DFT results

orthorhombic HfTi₃Si₈ (Imm2); GGA-PBE; a-axis lattice constant 3.589 Å; b-axis lattice constant 7.206 Å; lattice parameter c 13.87 Å; mass per unit volume 5.062 g/cm^3; mean NN distance 2.520 Å; shortest Hf nearest-neighbour distance 2.676 Å
tetragonal PbZrO₃ (PZO) (P4mm), (001) in-plane biaxial strain of +2%; GGA-PBEsol; a-axis lattice constant 4.200 Å; lattice parameter c 4.180 Å; mass per unit volume 7.802 g/cm^3; mean NN distance 2.152 Å; shortest Zr nearest-neighbour distance 1.981 Å; maximum first-shell bond length around zirconium 2.199 Å; vs experimental value: unstrained PbZrO3 (Pbam): density 8.3 g/cm³
monoclinic AgCuAl₃ (P2/m), uniaxial strain ε = +1% along [100]; GGA-PBEsol; a-axis lattice constant 5.335 Å; b-axis lattice constant 4.095 Å; lattice parameter c 7.493 Å; mass per unit volume 5.166 g/cm^3; mean NN distance 2.538 Å; shortest Al nearest-neighbour distance 2.503 Å
beta-tin(II) sulfide, (100) in-plane biaxial strain of -0.5%; GGA-PBEsol; a-axis lattice constant 4.049 Å; b-axis lattice constant 11.22 Å; lattice parameter c 4.015 Å; mass per unit volume 5.489 g/cm^3; mean NN distance 2.588 Å; shortest Sn nearest-neighbour distance 2.588 Å; vs experimental value: unstrained SnS (herzenbergite, Pnma): density 5.22 g/cm³
Cd5Se2Te3 (I-4m2); GGA-PBEsol; a-axis lattice constant 4.494 Å; lattice parameter c 31.44 Å; mass per unit volume 5.768 g/cm^3; mean NN distance 2.719 Å
PbSn2O3 (P4/nmm), +1.5% uniaxial strain along [001]; rev-vdW-DF2; a-axis lattice constant 3.894 Å; lattice parameter c 15.09 Å; mass per unit volume 7.150 g/cm^3; mean NN distance 2.267 Å; shortest O nearest-neighbour distance 2.256 Å; maximum first-shell bond length around oxygen 2.314 Å
rhombohedral CdZn₃S₃Se (R3m), (0001) in-plane biaxial strain of +2%; GGA-PBEsol; a-axis lattice constant 8.012 Å; lattice parameter c 9.434 Å; mass per unit volume 4.594 g/cm^3; mean NN distance 2.389 Å; shortest Cd nearest-neighbour distance 2.529 Å; maximum first-shell bond length around cadmium 2.582 Å
trigonal FeCoO₂ (P3m1), uniaxial strain ε = +1.5% along [0001]; GGA-PBEsol; a-axis lattice constant 3.038 Å; lattice parameter c 14.09 Å; mass per unit volume 6.492 g/cm^3; mean NN distance 2.101 Å; shortest Co nearest-neighbour distance 2.088 Å; maximum first-shell bond length around cobalt 2.124 Å
rhombohedral Cd₂SSe (R3̄m); GGA-PBE; a-axis lattice constant 3.974 Å; lattice parameter c 19.51 Å; mass per unit volume 6.270 g/cm^3; mean NN distance 2.795 Å; shortest Se nearest-neighbour distance 2.848 Å; maximum first-shell bond length around selenium 2.848 Å
NbSn₂SSe₅, 2D sheet; GGA-PBE; a-axis lattice constant 3.726 Å; b-axis lattice constant 20.24 Å; mean NN distance 2.609 Å; vertical distance between the top and bottom atoms 3.387 Å; shortest S nearest-neighbour distance 2.600 Å; maximum first-shell bond length around sulfur 2.636 Å
B20 cobalt monosilicide; GGA-PBEsol; a-axis lattice constant 4.386 Å; mass per unit volume 6.849 g/cm^3; mean NN distance 2.297 Å; shortest Si nearest-neighbour distance 2.297 Å; maximum first-shell bond length around silicon 2.715 Å; vs experimental value: a = 4.447 Å (FeSi type (B20), X-ray diffraction), density 6.571 g/cm³ (FeSi type, X-ray)
orthorhombic SnSi₅Ge₆ (Pmm2), uniaxial strain ε = -1.5% along [100]; GGA-PBEsol; a-axis lattice constant 3.921 Å; b-axis lattice constant 11.97 Å; lattice parameter c 5.644 Å; mass per unit volume 4.355 g/cm^3; mean NN distance 2.407 Å; shortest Ge nearest-neighbour distance 2.382 Å
orthorhombic HfZrTiN₃ (Imm2), (001) in-plane biaxial strain of -1.6%; GGA-PBE; a-axis lattice constant 3.116 Å; b-axis lattice constant 4.408 Å; lattice parameter c 9.614 Å; mass per unit volume 9.045 g/cm^3; mean NN distance 2.197 Å; shortest Ti nearest-neighbour distance 2.202 Å
orthorhombic MnFeNi₂P₂ (Pmn2₁), uniaxial strain ε = -1% along [100]; GGA-PBE; a-axis lattice constant 3.459 Å; b-axis lattice constant 5.694 Å; lattice parameter c 6.760 Å; mass per unit volume 7.237 g/cm^3; mean NN distance 2.221 Å; shortest Mn nearest-neighbour distance 2.296 Å
monoclinic ScInSi₂O₇ (C2), (010) in-plane biaxial strain of -2%; GGA-PBEsol; a-axis lattice constant 6.439 Å; b-axis lattice constant 8.783 Å; lattice parameter c 4.622 Å; mass per unit volume 4.270 g/cm^3; mean NN distance 1.715 Å; shortest Si nearest-neighbour distance 1.610 Å
hexagonal Mo₃ReS₈ (P6̄m2), (0001) in-plane biaxial strain of -3.6%; r2SCAN+D3(BJ); a-axis lattice constant 3.065 Å; lattice parameter c 24.97 Å; mass per unit volume 5.973 g/cm^3; mean NN distance 2.384 Å; shortest Re nearest-neighbour distance 2.397 Å; maximum first-shell bond length around rhenium 2.397 Å
δ-MoN (P63mc), +2.4% biaxial strain in the (0001) plane; GGA-PBE; a-axis lattice constant 5.891 Å; lattice parameter c 5.581 Å; mass per unit volume 8.708 g/cm^3; mean NN distance 2.159 Å; shortest Mo nearest-neighbour distance 2.148 Å; maximum first-shell bond length around molybdenum 2.247 Å; vs experimental value: unstrained MoN (hexagonal delta, P63mc): a = 5.742, c = 5.619 Å (powder XRD); unstrained MoN (hexagonal): density 9.18 g/cm³ (theoretical density)
BaTiO3 (Amm2), +0.75% biaxial strain in the (010) plane; GGA-PBEsol; a-axis lattice constant 3.984 Å; b-axis lattice constant 5.637 Å; lattice parameter c 5.715 Å; mass per unit volume 6.034 g/cm^3; mean NN distance 2.074 Å; shortest Ba nearest-neighbour distance 2.769 Å; vs experimental value: BaTiO3 (Amm2): a = 3.99, b = 5.669, c = 5.682 Å (diffraction, on the paper's own axes); unstrained BaTiO3 (P4mm): density 5800 kg/m³ (literature input to plate model)
trigonal TaNbCN (P3m1); r²SCAN; a-axis lattice constant 2.999 Å; lattice parameter c 5.731 Å; mass per unit volume 11.15 g/cm^3; mean NN distance 2.239 Å; shortest N nearest-neighbour distance 2.252 Å; maximum first-shell bond length around nitrogen 2.266 Å
tetragonal GeSnS₂ (P4mm); rev-vdW-DF2; a-axis lattice constant 4.755 Å; lattice parameter c 4.116 Å; mass per unit volume 4.559 g/cm^3; mean NN distance 2.615 Å; shortest S nearest-neighbour distance 2.577 Å; maximum first-shell bond length around sulfur 2.730 Å
gamma-silicon nitride; GGA-PBEsol; a-axis lattice constant 7.745 Å; mass per unit volume 4.011 g/cm^3; mean NN distance 1.806 Å; vs experimental value: a = 7.738 Å (spinel-type high-pressure modification), density 3.93 g/cm³ (cubic spinel, approximate, high-pressure phase metastable at ambient pressure)
tetragonal HfZrSe₄ (I4̄m2), (001) in-plane biaxial strain of +2.25%; GGA-PBEsol; a-axis lattice constant 5.387 Å; lattice parameter c 10.79 Å; mass per unit volume 6.211 g/cm^3; mean NN distance 2.627 Å; shortest Hf nearest-neighbour distance 2.613 Å; maximum first-shell bond length around hafnium 2.694 Å
cubic W₃CrCu₂B (Fd3̄m); GGA-PBE; a-axis lattice constant 11.31 Å
trigonal Mo₄S₃Se₂Te₃ (P3m1); PBE+D3(BJ); a-axis lattice constant 3.305 Å; lattice parameter c 25.70 Å; mass per unit volume 6.970 g/cm^3; mean NN distance 2.543 Å